DFT results

- La3Ru2Ge3 [C2/m, #12]: DFT (PBEsol) mean atomic volume 22.5 Å3/atom
- B5N3As2 [Cm, #8], (001) biaxial strain, ε = +1%: DFT (r2SCAN) mean atomic volume 8.8 Å3/atom
- Pt5Li [P4/mmm, #123]: OFR2 mean atomic volume 14.6 Å3/atom
- C15 ZrFe2 [Fd-3m, #227]: SevenNet-0 (machine-learned potential) mean atomic volume 14.6 Å3/atom; vs measured: volume 14.83 Å³/atom (diffraction)
- C6H4Br2S [P21/c], at 0.5 GPa: PET-MAD-S 1.6+D3(BJ) (machine-learned potential) mean atomic volume 13.6 Å3/atom; vs measured: C6H4Br2S (P21/c) at ambient pressure: volume 14.62 Å³/atom (173 K, diffraction)
- C15b MgLuNi4: DFT (LDA) mean atomic volume 12.9 Å3/atom
- TiNiAl6 [C2, #5]: MEAM (force field) mean atomic volume 15.2 Å3/atom
- V2Si5C7 [R3m, #160]: DFT (PBEsol) mean atomic volume 10.6 Å3/atom
- vacancy-ordered double perovskite Rb2SeBr6 [Fm-3m, #225], under an applied pressure of 2 GPa: PET-OMAD-S (machine-learned potential) mean atomic volume 28.7 Å3/atom
- HfRhPb [Pnma, #62], uniaxial strain ε = +0.75% along [100]: DFT (r2SCAN) mean atomic volume 20.3 Å3/atom
- Sc2IrCo [P4/mmm, #123]: DFT (LDA) mean atomic volume 15.0 Å3/atom
- Ga2Al2B3As7 [R3m, #160]: DFT (PBEsol) mean atomic volume 18.7 Å3/atom
- Mg5Zr3 [I4/mmm, #139], (001) biaxial strain, ε = -4.5%: MS-PBEl mean atomic volume 21.5 Å3/atom
- Zr2Ni4GaSb [P-3m1, #164], uniaxial strain ε = +2% along [1-100]: hybrid DFT (HSE06) mean atomic volume 15.1 Å3/atom
- C6H4INO2 [P-1, #2], under an applied pressure of 1.5 GPa: r²SCAN+D3(BJ) mean atomic volume 11.1 Å3/atom
- In2Al4As5Sb [P3m1, #156]: rSCAN mean atomic volume 25.7 Å3/atom
- Pb3SeTe2 [P-3m1, #164]: rev-vdW-DF2 mean atomic volume 32.7 Å3/atom
- HfAuMn [I4mm, #107]: PET-OMat-S (machine-learned potential) (remark: not the ground state) mean atomic volume 17.4 Å3/atom
- RePt3S8 [C2/m, #12]: rev-vdW-DF2 mean atomic volume 18.2 Å3/atom
- AlB2-type TiB2 [P6/mmm, #191], uniaxial strain ε = +1.2% along [11-20]: hybrid DFT (HSE06) mean atomic volume 8.5 Å3/atom; vs measured: unstrained TiB2 (P6/mmm): volume 8.55 Å³/atom (diffraction)
- Hf4Mo [C2/m]: PET-OMAD-S (machine-learned potential) mean atomic volume 20.1 Å3/atom
- HfTaGe [P4/nmm, #129], under an applied pressure of 2.5 GPa: DFT (r2SCAN) mean atomic volume 17.9 Å3/atom
- NbW3S3Se5 [P3m1, #156], (0001) biaxial strain, ε = -2%: r²SCAN+D3(BJ) mean atomic volume 19.2 Å3/atom
- CaLaAgSe3 [P2_1/m, #11]: DFT (PBEsol) mean atomic volume 26.0 Å3/atom
- VPdAu [Pmmm, #47], uniaxial strain ε = +2% along [001]: DFT (r2SCAN) mean atomic volume 15.1 Å3/atom
- W2AlC [P6_3/mmc, #194]: DFT (PBEsol) mean atomic volume 13.1 Å3/atom
- Ge2BiNbO6 [R3, #146]: r²SCAN+rVV10 mean atomic volume 15.7 Å3/atom
- Cd4ZnSTe4 [Cm, #8]: DFT (r2SCAN) mean atomic volume 31.6 Å3/atom
- C13H10N4Se5 [C2]: rVV10 (remark: doubtful: the cells may differ in a second way, such as a distortion that only some of them made, so their differences needn't come from the stated change) mean atomic volume 12.6 Å3/atom
- VTe2 [R3m], at 1 GPa: r²SCAN+D3(BJ) mean atomic volume 24.9 Å3/atom; vs measured: VTe2 (C2/m) at ambient pressure: volume 24.47 Å³/atom (diffraction)
- RhNi4Al5 [P3m1, #156], under an applied pressure of 2 GPa: hybrid DFT (HSE06) mean atomic volume 12.8 Å3/atom
- LiYBr4 [P2/m, #10], uniaxial strain ε = +1% along [010]: rev-vdW-DF2 mean atomic volume 29.5 Å3/atom